{"compound": "CuTlO2", "space_group": "P63/mmc", "method": "PW91", "calculated band gap [eV]": 0.0}
{"compound": "Fe2Ta4S5Se5", "space_group": "Cm", "system": "AFM, alternating (001) planes", "method": "PBE+D3(BJ)", "calculated band gap [eV]": 0.0}
{"compound": "orthorhombic SnSe", "space_group": "Pnma", "system": "biaxially strained by -2.4% in the (100) plane", "method": "rev-vdW-DF2", "remark": "doubtful: the k-points may have missed a band edge, or a crossing of bands", "calculated band gap [eV]": 0.2, "experiment": "unstrained SnSe (orthorhombic GeS type, Pnma): band gap = 0.9 eV"}
{"compound": "GeSb2Se4", "system": "sheet", "method": "HSE06@PBE", "calculated band gap [eV]": 0.4}
{"compound": "Na3Sb", "space_group": "Pmm2", "method": "WC", "calculated band gap [eV]": 0.0, "experiment": "Na3Sb (α, P63/mmc): band gap = 1.1 eV"}
{"compound": "vacancy-ordered double perovskite Rb2SnBr6", "space_group": "Fm-3m", "system": "using the K2SnBr6 cell parameters", "method": "HSE06@PBE", "calculated band gap [eV]": 2.1}
{"compound": "ordered Ta0.5Nb0.5N", "space_group": "Imm2", "system": "biaxially strained by -1.5% in the (001) plane", "method": "HSE06@PBE", "calculated band gap [eV]": 0.9}
{"compound": "Ba2RuNbO6", "space_group": "P4/mmm", "system": "under uniaxial strain of +2% in the [110] direction", "method": "PBEsol", "calculated band gap [eV]": 0.0}
{"compound": "GaBSb2", "space_group": "P-6m2", "method": "rVV10", "calculated band gap [eV]": 0.0}
{"compound": "NaLiNb2O6", "space_group": "R3", "system": "+4.5% shear strain between [0001] and [11-20]", "method": "HSE06@PBE", "calculated band gap [eV]": 6.0}
{"compound": "WMoSe2Te2", "space_group": "P-6m2", "method": "SCAN", "calculated band gap [eV]": 0.5}
{"compound": "NaNbO3", "space_group": "Amm2", "method": "GW (G₀W₀@PBE)", "calculated band gap [eV]": 3.6, "experiment": "NaNbO3 (perovskite, Pbcm): band gap = 3.3 eV"}